1. cubic perovskite KTaO3: HSE06 hybrid DFT average volume per atom 12.7 A^3/atom; vs lab value: volume = 12.69 Å³/atom (298 K, diffraction)
2. CaTiSiO5 [C2/c]: r2SCAN meta-GGA b lattice parameter 8.695 Å, lattice constant c 7.035 Å
3. TlBiS2 [R-3m]: revPBE+D3 length of lattice vector a 4.076 Å, lattice constant c 22.097 Å; vs lab value: a = 4.104, c = 21.872 Å (295 K, diffraction)
4. 1:2 ordered perovskite Ba3MgNb2O9: r2SCAN+D4 average volume per atom 13.6 A^3/atom; vs lab value: volume = 13.64 Å³/atom (diffraction)
5. CrF2 [P21/c]: RPBE (remark: in its own antiferromagnetic order) magnetic moment per atom 0.00 μB per atom
6. Ir3Ge7-type Mo3Sb7: BEEF-vdW average volume per atom 22.9 A^3/atom
7. ZnCr2Se4 [Fd-3m]: revPBE length of lattice vector a 10.682 Å; vs lab value: a = 10.44 Å (spinel)
8. Rb2CuVS4 [Fddd]: r2SCAN+D3 formation energy per atom -1.20 eV per atom
9. Cs3Cu2I5 [Pnma], at the r2SCAN+rVV10 geometry: LC-ωPBE calculated energy gap 8.65 eV; vs lab value: band gap = 3.8 eV (single crystal)
10. barite (BaSO4): RPBE length of lattice vector a 9.143 Å, b lattice parameter 5.692 Å, lattice constant c 7.398 Å; vs lab value: a = 8.879, b = 5.454, c = 7.154 Å (diffraction, on the paper's own axes)
11. orthorhombic GdAlO3: RPBE length of lattice vector a 5.426 Å, b lattice parameter 7.575 Å, lattice constant c 5.321 Å; vs lab value: a = 5.29, b = 7.44, c = 5.25 Å (powder XRD, on the paper's own axes)
12. δ-MoN [P63mc]: DFT (PBE) c33 728 GPa, c44 252 GPa, c66 175 GPa
13. YAuGe [P63mc]: DFT-LDA longitudinal acoustic velocity (v_L) 4.31 km s⁻¹, S-wave velocity V_S 2.35 km s⁻¹, Debye temperature 289 K; vs lab value: Debye temperature = 289 K (calorimetric, T^3 term of the low-temperature specific heat)
14. Zr2InC MAX phase [P63/mmc]: r2SCAN, at 300 K with vibrations average volume per atom 18.6 A^3/atom
15. alpha-NiS [P63/mmc]: MS2 (remark: in its own antiferromagnetic order) magnetic moment per atom 0.00 μB per atom
16. xenotime-type LuPO4: DFT-LDA B_0 176 GPa; vs lab value: bulk modulus = 184 GPa (powder, high-pressure X-ray diffraction)
17. Gd2CuO4 [I4/mmm]: r2SCAN meta-GGA length of lattice vector a 3.880 Å, lattice constant c 11.863 Å; vs lab value: a = 3.892, c = 11.878 Å (diffraction)
18. SrGa2S4 [Fddd]: revTPSS formation energy per atom -1.24 eV per atom
19. UAl3 [Pm-3m]: r2SCAN+D4 spin magnetic moment μ_S on the uranium atom 2.29 μ_B
20. chalcopyrite ZnGeP2 [I-42d]: HSE06 hybrid DFT calculated smallest valence-to-conduction band separation at the same k-point 2.08 eV; vs lab value: smallest direct gap = 2.34 eV (chalcopyrite, 298 K, at Gamma)
21. delta-TiN: DFT-LDA (remark: the same as its TO mode, since it is a metal in this method) ω_LO(Γ) 553 cm⁻¹
22. monoclinic CePO4: HSE06+D3 calculated smallest valence-to-conduction band separation at the same k-point 4.61 eV
23. Ni2ZrAl [Fm-3m]: MS2 (remark: in its own antiferromagnetic order) magnetic moment per atom 0.00 μB per atom
24. rock-salt TiC [Fm-3m]: PET-OMat (a learned potential that was trained on PBE), at its own relaxed structure and not DFT's average volume per atom 10.2 A^3/atom; vs lab value: volume = 10.13 Å³/atom (diffraction)
25. Ag2MoO4 [Fd-3m], single point on the r2SCAN geometry: r2SCAN with independent particles and HSE06's gap, at long wavelengths refractive index 2.19, Δn 0.000
26. BaDy2CuO5 [Pnma]: r2SCAN+rVV10 average volume per atom 13.4 A^3/atom; vs lab value: volume = 13.81 Å³/atom (diffraction)
27. infinite-layer LaNiO2: revPBE+D3 (remark: in its own antiferromagnetic order) magnetic moment per atom 0.00 μB per atom
28. KF [Fm-3m]: BLYP c33 56.8 GPa, c44 14.2 GPa, c66 14.2 GPa; vs lab value: C44 = 12.32 GPa (cubic, single crystal, 295 K)
29. YAg2 [I4/mmm]: PBE+D3 average volume per atom 20.7 A^3/atom
30. O'3-NaNiO2 [C2/m]: revPBE spin magnetic moment μ_S on the nickel atom 0.71 μ_B; vs lab value: ordered moment = 1 μB (monoclinic Jahn-Teller distorted layered structure, powder, for Ni, neutron diffraction)
31. skutterudite CoSb3: LAK B_0 73 GPa; vs lab value: bulk modulus = 95 GPa (skutterudite (CoAs3 type), powder, high-pressure XRD)
32. KB3O5 [P21/c]: r2SCAN0 formation energy per atom -2.63 eV per atom; vs lab value: K2B6O10 (phase not stated): formation enthalpy = -1107.4 kcal/mol (polycrystal, 298 K, solution calorimetry)